* In3Pd2RhY2La [Amm2]: r2SCAN D_calc 8.042 g/cm³, mean nearest-neighbour distance 2.875 Å, unit-cell edge length a 3.982 Å, b lattice parameter 13.20 Å, cell parameter along the c axis 7.677 Å, In-site bond length averaged over the 12 nearest neighbours 3.172 Å
* palladium telluride PdTe [Fm-3m]: r2SCAN D_calc 8.998 g/cm³, mean nearest-neighbour distance 2.785 Å, unit-cell edge length a 5.569 Å, minimum distance from Pd to any other atom 2.785 Å; vs expt.: PdTe (kotulskite, nickeline type, P63/mmc): density 9.18 g/cm³
* silver hafnium tungsten oxide Ag2HfWO6 [R3]: HSE06 D_calc 8.070 g/cm³, mean nearest-neighbour distance 2.028 Å, unit-cell edge length a 5.392 Å, cell parameter along the c axis 16.52 Å, W-site bond length averaged over the 6 nearest neighbours 1.928 Å
* Cd4Co [Ibam]: PBEsol D_calc 8.865 g/cm³, mean nearest-neighbour distance 2.641 Å, unit-cell edge length a 6.803 Å, b lattice parameter 12.18 Å, cell parameter along the c axis 4.599 Å, Cd-site bond length averaged over the 2 nearest neighbours 2.726 Å
* C6H5AsO3 [P21/m], at 1 GPa: HSE06+D3 D_calc 2.126 g/cm³, mean nearest-neighbour distance 1.185 Å, As-site bond length averaged over the 3 nearest neighbours 1.749 Å
* Ge2Ga2Se5 [P-3m1]: r²SCAN+rVV10 D_calc 5.744 g/cm³, mean nearest-neighbour distance 2.629 Å, unit-cell edge length a 3.802 Å, cell parameter along the c axis 15.69 Å, Se-site bond distance averaged over the first neighbor shell 2.704 Å
* indium gallium aluminum antimonide InGaAlSb3 [Pm]: PBEsol D_calc 6.006 g/cm³, mean nearest-neighbour distance 2.739 Å
* lithium mercury gallium telluride LiHg2GaTe4 [I-4]: PBEsol D_calc 6.492 g/cm³, mean nearest-neighbour distance 2.686 Å, unit-cell edge length a 6.302 Å, cell parameter along the c axis 12.73 Å, Li-site bond length averaged over the 4 nearest neighbours 2.686 Å
* Cr-Ru compound Cr3Ru7 [C2/m]: r2SCAN D_calc 11.01 g/cm³, mean nearest-neighbour distance 2.597 Å, unit-cell edge length a 13.51 Å, b lattice parameter 3.740 Å, cell parameter along the c axis 5.272 Å, angle β between the conventional lattice vectors a and c 102.0 °
* Si2H8NO2P [P21/c]: HSE06+D3 D_calc 1.408 g/cm³, mean nearest-neighbour distance 1.363 Å, unit-cell edge length a 6.306 Å, b lattice parameter 6.740 Å, cell parameter along the c axis 15.73 Å, angle β between the conventional lattice vectors a and c 94.96 °
* NaCa2Fe2N3 [Cc]: r2SCAN D_calc 3.619 g/cm³, mean nearest-neighbour distance 2.066 Å, unit-cell edge length a 6.225 Å, b lattice parameter 10.99 Å, cell parameter along the c axis 6.889 Å, angle β between the conventional lattice vectors a and c 90.14 °
* ScSbS2 [C2/c]: r2SCAN D_calc 4.022 g/cm³, mean nearest-neighbour distance 2.577 Å, unit-cell edge length a 16.57 Å, b lattice parameter 3.627 Å, cell parameter along the c axis 6.397 Å, angle β between the conventional lattice vectors a and c 97.43 °
* Ni-Ag-Cu-Ga compound Ni3AgCuGa3 [Pmm2]: r2SCAN D_calc 8.889 g/cm³, mean nearest-neighbour distance 2.456 Å, unit-cell edge length a 2.735 Å, b lattice parameter 7.365 Å, cell parameter along the c axis 5.163 Å, Ga-site bond length averaged over the 12 nearest neighbours 2.657 Å
* Mo [I4/mmm]: PBEsol D_calc 10.18 g/cm³, mean nearest-neighbour distance 2.610 Å, unit-cell edge length a 2.610 Å, cell parameter along the c axis 4.597 Å, Mo-site bond length averaged over the 12 nearest neighbours 2.835 Å; vs expt.: Mo (cubic, Im-3m): density 10.2 g/cm³
* C4H9PO4Se [Pc]: HSE06+D3 D_calc 1.786 g/cm³, mean nearest-neighbour distance 1.252 Å, unit-cell edge length a 7.361 Å, b lattice parameter 5.185 Å, cell parameter along the c axis 13.48 Å, angle β between the conventional lattice vectors a and c 123.4 °
* PtBi2SnO6 [R3]: r2SCAN D_calc 9.731 g/cm³, mean nearest-neighbour distance 2.164 Å, unit-cell edge length a 5.852 Å, cell parameter along the c axis 14.29 Å, Bi-site bond length averaged over the 6 nearest neighbours 2.412 Å
* In7NP3As3 [R3m]: r2SCAN D_calc 5.309 g/cm³, mean nearest-neighbour distance 2.497 Å, unit-cell edge length a 4.152 Å, cell parameter along the c axis 71.36 Å, In-site bond distance averaged over the first neighbor shell 2.542 Å
* thallium nickel tin telluride Tl2NiSnTe4 [I-42m]: r2SCAN D_calc 7.014 g/cm³, mean nearest-neighbour distance 2.862 Å, unit-cell edge length a 8.507 Å, cell parameter along the c axis 7.175 Å, Ni-site bond length averaged over the 4 nearest neighbours 2.592 Å
* CaMnWO6 [P312]: r2SCAN D_calc 5.605 g/cm³, mean nearest-neighbour distance 1.955 Å, unit-cell edge length a 5.047 Å, cell parameter along the c axis 5.034 Å, Ca-site bond length averaged over the 6 nearest neighbours 2.384 Å
* nickel thallium selenide Ni2TlSe2 [I4/mmm]: r2SCAN D_calc 7.917 g/cm³, mean nearest-neighbour distance 2.561 Å, unit-cell edge length a 3.878 Å, cell parameter along the c axis 13.38 Å, Ni-site bond length averaged over the 8 nearest neighbours 2.546 Å; vs expt.: a = 3.888, c = 13.413 Å (diffraction)
* MnGa2Al6 [P-62m], P-62m order with 67% unlike pairs: r2SCAN (remark: not the ground state; doubtful) D_calc 4.390 g/cm³, mean nearest-neighbour distance 2.614 Å, unit-cell edge length a 7.487 Å, cell parameter along the c axis 5.552 Å
* zirconium platinum selenide ZrPt2Se6 [P-31m]: r²SCAN+D3(BJ) D_calc 7.361 g/cm³, mean nearest-neighbour distance 2.546 Å, unit-cell edge length a 6.306 Å, cell parameter along the c axis 6.257 Å, Pt-site bond length averaged over the 6 nearest neighbours 2.528 Å
* YWAs3 [P21/m]: r2SCAN D_calc 5.482 g/cm³, mean nearest-neighbour distance 2.497 Å, unit-cell edge length a 7.363 Å, b lattice parameter 4.276 Å, cell parameter along the c axis 10.06 Å, angle β between the conventional lattice vectors a and c 107.9 °
* BaNi3O4 [Cmmm]: r2SCAN (remark: not the ground state) D_calc 5.361 g/cm³, mean nearest-neighbour distance 1.977 Å, unit-cell edge length a 5.370 Å, b lattice parameter 10.83 Å, cell parameter along the c axis 4.021 Å, Ni-site bond length averaged over the 4 nearest neighbours 1.878 Å